[DFT-PBEsol] C15 Ni2Ca (#227): Poisson's ratio (Voigt–Reuss–Hill average) = 0.301, longitudinal sound speed in the polycrystalline material = 5.350 km/s, transverse sound velocity vt of the polycrystalline aggregate = 2.854 km/s, Debye temperature derived from elastic moduli = 387.4 K
[DFT-r2SCAN] NiPtO3 (R-3): atomic volume = 11 Å³/atom
[DFT-r2SCAN] CuCoBr2I2 (P1): density = 4.555 g/cm3, mean nearest-neighbor separation = 2.435 angstrom, length of lattice vector a = 6.011 angstrom, b = 6.024 angstrom, c = 6.742 angstrom, mean bond length between the Co site and its 4 nearest neighbours = 2.460 angstrom
[MVS] Sn3VS7Se (#156): net magnetic moment μ = 0.1 Bohr magnetons per atom
[DFT-r2SCAN] V5Ba5O14 (#164), at 8 gigapascals: length of lattice vector a = 5.634 angstrom, c = 11.85 angstrom, density = 5.941 g/cm3, mean nearest-neighbor separation = 2.014 angstrom, min. V–1NN distance = 1.700 angstrom, d_max from V to its first coordination shell = 2.016 angstrom; vs lab value: V5Ba5O14 (P-3m1) at ambient pressure: a = 5.78, c = 11.897 Å (powder, Guinier XRD)
[DFT-PBEsol] Pb6SnSi (#38): atomic volume = 28 Å³/atom
[DFT-r2SCAN] A15 SnTa3, ε_biax = +2% in the (110) plane: density = 14.55 g/cm3, mean nearest-neighbor separation = 2.725 angstrom, min. Sn–1NN distance = 2.957 angstrom, d_max from Sn to its first coordination shell = 3.003 angstrom, strain perpendicular to the (110) plane = -2.424 %
[DFT-HSE06] GaYGe (#194): density of states within about 0.2 eV of the Fermi energy = 0.189 states/eV per atom